Formula & Symmetry & System & Functional & Remark & Result & measured \\
\hline
Cu2 S2 Se2 Si1 Zn1 & C2, #5 & - & HSE06 & - & lattice thermal conductivity in its best direction at 300 K by the Boltzmann equation in HSE06 5.12 W/(m K) & - \\
Pr1 S6 Y3 & P2₁/m, #11 & temperature: 300 & HSE06 & - & lattice thermal conductivity in its best direction at 300 K by the Boltzmann equation in HSE06 4.56 W/(m K); mean lattice thermal conductivity with one isotope of each element at 300 K by the Boltzmann equation in HSE06 3.43 W/(m K); share of the heat-carrying phonons' scattering that is by four-phonon collisions at 300 K by the Boltzmann equation in HSE06 4.0 %; free path beyond which half of the heat is carried at 300 K by the Boltzmann equation in HSE06 33.9 nm; lattice thermal conductivity along a at 300 K by the Boltzmann equation in HSE06 2.43 W/(m K); lattice thermal conductivity along b at 300 K by the Boltzmann equation in HSE06 4.56 W/(m K) & - \\
Mn2 O5 V1 & C2/m, #12 & temperature: 300 & HSE06 & without scattering by spins & lattice thermal conductivity in its best direction at 300 K by the Boltzmann equation in HSE06 2.69 W/(m K); mean lattice thermal conductivity with one isotope of each element at 300 K by the Boltzmann equation in HSE06 2.21 W/(m K); lattice thermal conductivity along a at 300 K by the Boltzmann equation in HSE06 2.36 W/(m K); lattice thermal conductivity along b at 300 K by the Boltzmann equation in HSE06 2.53 W/(m K); lattice thermal conductivity along c at 300 K by the Boltzmann equation in HSE06 1.40 W/(m K) & - \\
Dy1 Ga1 O3 & Pnma, #62 & - & HSE06 & - & lattice thermal conductivity in its best direction at 300 K by the Boltzmann equation in HSE06 6.75 W/(m K) & - \\
Cd1 Na2 S4 Sn1 & I4̄, #82 & - & HSE06 & - & lattice thermal conductivity in its best direction at 300 K by the Boltzmann equation in HSE06 2.52 W/(m K) & - \\
Ge1 O6 Te2 & P2₁/c, #14 & - & HSE06 & - & lattice thermal conductivity in its best direction at 300 K by the Boltzmann equation in HSE06 10.71 W/(m K) & - \\
Sb2 Se3 & P2₁/c, #14 & temperature: 300 & HSE06+D3 & - & lattice thermal conductivity in its best direction at 300 K by the Boltzmann equation in HSE06 1.74 W/(m K); mean lattice thermal conductivity with one isotope of each element at 300 K by the Boltzmann equation in HSE06 1.38 W/(m K); share of the heat-carrying phonons' scattering that is by four-phonon collisions at 300 K by the Boltzmann equation in HSE06 7.2 %; free path beyond which half of the heat is carried at 300 K by the Boltzmann equation in HSE06 22.0 nm; lattice thermal conductivity along a at 300 K by the Boltzmann equation in HSE06 1.70 W/(m K); lattice thermal conductivity along b at 300 K by the Boltzmann equation in HSE06 0.80 W/(m K) & Sb2 Se3 (Pnma): thermal conductivity = 1 W/(m K) (300 K) \\
Tb2Se3 & Pnma & - & HSE06 & - & lattice thermal conductivity in its best direction at 300 K by the Boltzmann equation in HSE06 2.80 W/(m K) & - \\
Ag1 Cu2 P1 S4 & Pmn2₁, #31 & temperature: 300 & HSE06 & - & lattice thermal conductivity in its best direction at 300 K by the Boltzmann equation in HSE06 1.18 W/(m K); mean lattice thermal conductivity with one isotope of each element at 300 K by the Boltzmann equation in HSE06 1.14 W/(m K); share of the heat-carrying phonons' scattering that is by four-phonon collisions at 300 K by the Boltzmann equation in HSE06 22.5 %; free path beyond which half of the heat is carried at 300 K by the Boltzmann equation in HSE06 67.7 nm; lattice thermal conductivity along a at 300 K by the Boltzmann equation in HSE06 1.18 W/(m K); lattice thermal conductivity along b at 300 K by the Boltzmann equation in HSE06 1.07 W/(m K) & - \\
Ca1 Hg1 O2 & R3̄m, #166 & - & HSE06 & - & lattice thermal conductivity in its best direction at 300 K by the Boltzmann equation in HSE06 18.42 W/(m K) & - \\
LuBiS3 & R3c & temperature: 300 & HSE06 & - & lattice thermal conductivity in its best direction at 300 K by the Boltzmann equation in HSE06 2.17 W/(m K); mean lattice thermal conductivity with one isotope of each element at 300 K by the Boltzmann equation in HSE06 1.95 W/(m K); share of the heat-carrying phonons' scattering that is by four-phonon collisions at 300 K by the Boltzmann equation in HSE06 12.3 %; free path beyond which half of the heat is carried at 300 K by the Boltzmann equation in HSE06 22.0 nm; lattice thermal conductivity along a at 300 K by the Boltzmann equation in HSE06 1.84 W/(m K); lattice thermal conductivity along b at 300 K by the Boltzmann equation in HSE06 1.84 W/(m K) & - \\
Ga2AlN3 & Cmc21 & temperature: 300 & HSE06 & - & lattice thermal conductivity in its best direction at 300 K by the Boltzmann equation in HSE06 125.81 W/(m K); mean lattice thermal conductivity with one isotope of each element at 300 K by the Boltzmann equation in HSE06 127.87 W/(m K); share of the heat-carrying phonons' scattering that is by four-phonon collisions at 300 K by the Boltzmann equation in HSE06 2.5 %; free path beyond which half of the heat is carried at 300 K by the Boltzmann equation in HSE06 663.4 nm; lattice thermal conductivity along a at 300 K by the Boltzmann equation in HSE06 114.99 W/(m K); lattice thermal conductivity along b at 300 K by the Boltzmann equation in HSE06 121.13 W/(m K) & - \\
CuMgP2O7 & P21/c & temperature: 300 & HSE06 & without scattering by spins & lattice thermal conductivity in its best direction at 300 K by the Boltzmann equation in HSE06 5.02 W/(m K); mean lattice thermal conductivity with one isotope of each element at 300 K by the Boltzmann equation in HSE06 3.55 W/(m K); lattice thermal conductivity along a at 300 K by the Boltzmann equation in HSE06 4.31 W/(m K); lattice thermal conductivity along b at 300 K by the Boltzmann equation in HSE06 3.59 W/(m K); lattice thermal conductivity along c at 300 K by the Boltzmann equation in HSE06 3.83 W/(m K) & - \\
spinel Sn3N4 & Fd-3m & temperature: 300 & HSE06 & - & lattice thermal conductivity in its best direction at 300 K by the Boltzmann equation in HSE06 45.16 W/(m K); mean lattice thermal conductivity with one isotope of each element at 300 K by the Boltzmann equation in HSE06 48.12 W/(m K); share of the heat-carrying phonons' scattering that is by four-phonon collisions at 300 K by the Boltzmann equation in HSE06 2.3 %; free path beyond which half of the heat is carried at 300 K by the Boltzmann equation in HSE06 352.7 nm; lattice thermal conductivity along a at 300 K by the Boltzmann equation in HSE06 45.16 W/(m K); lattice thermal conductivity along b at 300 K by the Boltzmann equation in HSE06 45.16 W/(m K) & - \\
B1 O4 Ta1 & I4₁/amd, #141 & temperature: 300 & HSE06 & - & lattice thermal conductivity in its best direction at 300 K by the Boltzmann equation in HSE06 55.93 W/(m K); mean lattice thermal conductivity with one isotope of each element at 300 K by the Boltzmann equation in HSE06 48.67 W/(m K); share of the heat-carrying phonons' scattering that is by four-phonon collisions at 300 K by the Boltzmann equation in HSE06 2.2 %; free path beyond which half of the heat is carried at 300 K by the Boltzmann equation in HSE06 195.8 nm; lattice thermal conductivity along a at 300 K by the Boltzmann equation in HSE06 44.78 W/(m K); lattice thermal conductivity along b at 300 K by the Boltzmann equation in HSE06 44.78 W/(m K) & - \\
Ga4 O8 Sn1 & C2/m, #12 & - & HSE06 & - & lattice thermal conductivity in its best direction at 300 K by the Boltzmann equation in HSE06 19.43 W/(m K) & - \\
Cd1 Cs2 Sn1 Te4 & I4̄2m, #121 & temperature: 300 & HSE06 & - & lattice thermal conductivity in its best direction at 300 K by the Boltzmann equation in HSE06 1.09 W/(m K); mean lattice thermal conductivity with one isotope of each element at 300 K by the Boltzmann equation in HSE06 0.61 W/(m K); share of the heat-carrying phonons' scattering that is by four-phonon collisions at 300 K by the Boltzmann equation in HSE06 15.2 %; free path beyond which half of the heat is carried at 300 K by the Boltzmann equation in HSE06 8.3 nm; lattice thermal conductivity along a at 300 K by the Boltzmann equation in HSE06 0.36 W/(m K); lattice thermal conductivity along b at 300 K by the Boltzmann equation in HSE06 0.36 W/(m K) & - \\
Ba3 Ga1 N3 & P6₃/m, #176 & - & HSE06 & - & lattice thermal conductivity in its best direction at 300 K by the Boltzmann equation in HSE06 3.18 W/(m K) & - \\
AgCuAl2Se4 & I-42m & - & HSE06 & - & lattice thermal conductivity in its best direction at 300 K by the Boltzmann equation in HSE06 3.01 W/(m K) & - \\
BaSrCoN2 & C2/m & temperature: 300 & HSE06 & without scattering by spins, k-mesh untested & lattice thermal conductivity in its best direction at 300 K by the Boltzmann equation in HSE06 4.09 W/(m K); mean lattice thermal conductivity with one isotope of each element at 300 K by the Boltzmann equation in HSE06 3.38 W/(m K); lattice thermal conductivity along a at 300 K by the Boltzmann equation in HSE06 2.64 W/(m K); lattice thermal conductivity along b at 300 K by the Boltzmann equation in HSE06 3.49 W/(m K); lattice thermal conductivity along c at 300 K by the Boltzmann equation in HSE06 3.13 W/(m K) & - \\
Mg4Te3Se & Pmm2 & temperature: 300 & HSE06 & - & lattice thermal conductivity in its best direction at 300 K by the Boltzmann equation in HSE06 11.88 W/(m K); mean lattice thermal conductivity with one isotope of each element at 300 K by the Boltzmann equation in HSE06 11.36 W/(m K); share of the heat-carrying phonons' scattering that is by four-phonon collisions at 300 K by the Boltzmann equation in HSE06 14.5 %; free path beyond which half of the heat is carried at 300 K by the Boltzmann equation in HSE06 142.0 nm; lattice thermal conductivity along a at 300 K by the Boltzmann equation in HSE06 11.88 W/(m K); lattice thermal conductivity along b at 300 K by the Boltzmann equation in HSE06 10.19 W/(m K) & - \\
Al4CO4 & Cmc21 & temperature: 300 & HSE06 & - & lattice thermal conductivity in its best direction at 300 K by the Boltzmann equation in HSE06 60.58 W/(m K); mean lattice thermal conductivity with one isotope of each element at 300 K by the Boltzmann equation in HSE06 48.64 W/(m K); share of the heat-carrying phonons' scattering that is by four-phonon collisions at 300 K by the Boltzmann equation in HSE06 3.0 %; free path beyond which half of the heat is carried at 300 K by the Boltzmann equation in HSE06 204.1 nm; lattice thermal conductivity along a at 300 K by the Boltzmann equation in HSE06 60.58 W/(m K); lattice thermal conductivity along b at 300 K by the Boltzmann equation in HSE06 37.91 W/(m K) & - \\
ZnIn2SnO6 & Ibca & temperature: 300 & HSE06 & - & lattice thermal conductivity in its best direction at 300 K by the Boltzmann equation in HSE06 5.35 W/(m K); mean lattice thermal conductivity with one isotope of each element at 300 K by the Boltzmann equation in HSE06 5.24 W/(m K); share of the heat-carrying phonons' scattering that is by four-phonon collisions at 300 K by the Boltzmann equation in HSE06 6.9 %; free path beyond which half of the heat is carried at 300 K by the Boltzmann equation in HSE06 60.2 nm; lattice thermal conductivity along a at 300 K by the Boltzmann equation in HSE06 5.11 W/(m K); lattice thermal conductivity along b at 300 K by the Boltzmann equation in HSE06 5.21 W/(m K) & - \\
HoBiS3 & Pnma & temperature: 300 & HSE06 & - & lattice thermal conductivity in its best direction at 300 K by the Boltzmann equation in HSE06 2.71 W/(m K); mean lattice thermal conductivity with one isotope of each element at 300 K by the Boltzmann equation in HSE06 1.66 W/(m K); share of the heat-carrying phonons' scattering that is by four-phonon collisions at 300 K by the Boltzmann equation in HSE06 8.2 %; free path beyond which half of the heat is carried at 300 K by the Boltzmann equation in HSE06 11.3 nm; lattice thermal conductivity along a at 300 K by the Boltzmann equation in HSE06 0.92 W/(m K); lattice thermal conductivity along b at 300 K by the Boltzmann equation in HSE06 2.71 W/(m K) & - \\